Ni2In-type Cu2In / PET-OMat-S (machine-learned potential) / volume: 15.4 Å³ per atom
W6Mo (Fmmm) / EAM (force field) (remark: without LO-TO splitting) / highest zone-center phonon frequency: 254 cm⁻¹
FeN (P6_3/mmc) / PBE / net magnetic moment: 0.83 μB per atom
MgZn3O4 (Amm2) / WC / volume: 12.3 Å³ per atom
GaIn5P3As3 (P3m1) / PET-OMat-S (machine-learned potential) / elastic constant C44: 25.04 GPa / Poisson's ratio (Hill average): 0.269 / Vickers hardness (empirical estimate): 4.402 GPa / longitudinal speed of sound in a polycrystal: 4.332 km/s / transverse speed of sound in a polycrystal: 2.436 km/s / elastic Debye temperature: 268.7 K
NiSi (Fm-3m) / PBE / formation energy: 0.02 eV per atom [measured: NiSi (Pnma): formation enthalpy -86.3 kJ/mol]
Sr2NbTiO6 (P4/mmm) / MACE-MPA-0 (machine-learned potential) / shear modulus (Hill average): 90.19 GPa / Young's modulus (Hill average): 230.5 GPa
IrSn2 (Fm-3m) / rSCAN / computed band gap: 0.00 eV [measured: band gap 0 eV (a metal, no gap)]